DFT results

formula; space group; case; experimental value; method; remark; result
Nb8Ta; -; film with its surfaces parallel to the (100) planes, film thickness ~10 Å; -; GGA-PBEsol; -; electron work function 3.71 eV
GaCo2Y2 (100); Cmmm; t_film = 3.7 Å; -; HSE; -; magnetic moment 0.43 μB/atom
SnAg3 (0001); P63/mmc; t_film = 9.5 Å; -; WC; -; DOS near E_F (about ±0.2 eV) 0.290 states/eV per atom
RuTi5 (10-10); P63/mmc; t_film = 14.1 Å; -; r²SCAN; -; "average distance from each atom to its closest neighbor 2.582 angstrom; extent of the slab's atomic coordinates along the surface normal 12.74 angstrom; minimum interatomic distance 2.468 angstrom"
IrHfGe; Pnma; -; band gap 0 eV (a metal, no gap); r2SCAN+D3(BJ)+SOC; -; calculated band-gap energy 0.00 eV
full-Heusler GaCo2Cr; -; gallium-site germanium (Ge_Ga), 1 in every 8 substituted; -; GGA-PBEsol; -; substitution energy E_sub -0.14 eV
In8AgCa2; P4/mmm; indium-site zinc (Zn_In) (site 2 of 3), 1 in every 32 substituted; -; BEEF-vdW; -; DOS near E_F (about ±0.4 eV) 0.444 states/eV per atom
ZnNiRhHf; I-4m2; hafnium-site molybdenum (Mo_Hf), 1 in every 8 substituted; -; r2SCAN+SOC; -; DOS near E_F (about ±0.4 eV) 0.413 states/eV per atom
Zn12Ag3Ti; P4/mmm; -; -; GGA-PBEsol; -; DOS near E_F (about ±0.4 eV) 0.328 states/eV per atom
ZnIr4Fe (101); P4/mmm; t_film = 10.5 Å; -; GGA-PBEsol; not the ground state; electron work function 4.99 eV
Al2NiRu; P4/mmm; -; -; PET-OMat-S (machine-learned potential); -; atomic volume 12.8 A^3/atom
GaIn3TeSeS2; Pm; -; -; GGA-PBEsol; -; average distance between In and its 4 nearest neighbours 2.662 angstrom
Hf5Ti3C8; P1; neutral Ti vacancy (site 1 of 3), 48-atom cell; -; HSE; -; DOS near E_F (about ±0.4 eV) 0.178 states/eV per atom
Mg3Au2InGe3; Cm; -; -; MACE-MPA-0 (machine-learned potential); -; atomic volume 20.8 A^3/atom
Ca3ScCu3Au; I4/mmm; -; -; r²SCAN; -; "mass per unit volume 5.400 g/cm3; average distance from each atom to its closest neighbor 2.965 angstrom; a 4.913 angstrom; c-axis lattice parameter 28.18 angstrom; average distance between Au and its 8 nearest neighbours 2.966 angstrom; average distance between Cu and its 8 nearest neighbours 3.020 angstrom"
V2CrB6; P6/mmm; (10-10) surface, 4.4 Å film; -; r²SCAN; -; "DOS near E_F (about ±0.2 eV) 0.400 states/eV per atom; spin polarization around the Fermi energy 11.77 %; largest single-site spin moment (m_max) 0.968 μ_B"
K2NiF4-type distrontium ruthenate (100); -; t_film = 5.7 Å; -; HSE; -; electron work function 3.60 eV
CdBr2 (cadmium bromide); R-3m; two-dimensional crystal, number of layers: 2; -; DFT-LDA; -; cleavage energy 0.21 J m⁻²
Rh5NbMg4 (101); P4/mmm; t_film = 12.2 Å; -; r²SCAN; -; DOS near E_F (about ±0.2 eV) 0.559 states/eV per atom
SnCu2MgTe4; P-42m; -; -; GGA-PBEsol; -; "VRH shear modulus G 16.89 GPa; Young's modulus E in the Hill approximation 45.43 GPa; elastic tensor component C11 62.80 GPa; elastic tensor component C12 41.67 GPa; elastic tensor component C13 41.33 GPa; elastic tensor component C33 65.29 GPa"
Sn2In2Ag (110); I4mm; t_film = 11.5 Å; -; HISS; -; electron work function 4.10 eV
FeTi4; I4/m; -; -; OFR2; -; DOS near E_F (about ±0.2 eV) 1.295 states/eV per atom
Al2GaIn3As6; Cm; indium-site tin (Sn_In) (site 2 of 3), 1 in every 9 substituted; -; DFT-LDA; doubtful: it includes the strain energy of another functional's geometry; substitution energy E_sub 1.03 eV
Zn2Ag6Au (001); C2/m; t_film = 9.5 Å; -; HISS; doubtful: it includes the strain energy of another functional's geometry; surface energy γ 0.91 J m⁻²
Ga2In2S5Se; C2; -; -; HSE; -; minimum interatomic distance 2.416 angstrom
AlCoTaLi; F-43m; neutral aluminum vacancy (V_Al), 32-atom host supercell; -; r²SCAN; -; "calculated largest eigenvalue gap in the neighborhood of the Fermi level 0.754 eV; calculated occupied-unoccupied gap 0.000 eV"
LiAlO2 (lithium aluminate); I41/amd; (110) surface, t_film = 9.6 Å; -; DFT-LDA; -; ionization potential 5.98 eV
Ni2PdWGe2; P4mm; neutral antisite germanium on the palladium sublattice (Ge_Pd), 24-atom host supercell; -; r²SCAN; -; DOS near E_F (about ±0.4 eV) 0.574 states/eV per atom
Co3IrSc2; R-3m; neutral scandium vacancy (V_Sc), 24-site supercell, all Δμ = 0 relative to the elemental phases; -; GGA-PBEsol; -; energy of formation 3.36 eV
La3AuAl3Si2; P31m; neutral Al vacancy, 27-atom cell; -; HSE; -; DOS near E_F (about ±0.4 eV) 0.343 states/eV per atom
RuRh3; I4/mmm; (100) surface, 7.5 Å film; -; WC; doubtful: it includes the strain energy of another functional's geometry; surface energy γ 2.94 J m⁻²
Ti5NbRu6; Immm; neutral Ti-on-Ru antisite (next to 1 Nb and 7 Ti), 24-atom cell, from the pure elements; -; PET-MAD-S 1.6 (machine-learned potential); -; energy of formation 1.46 eV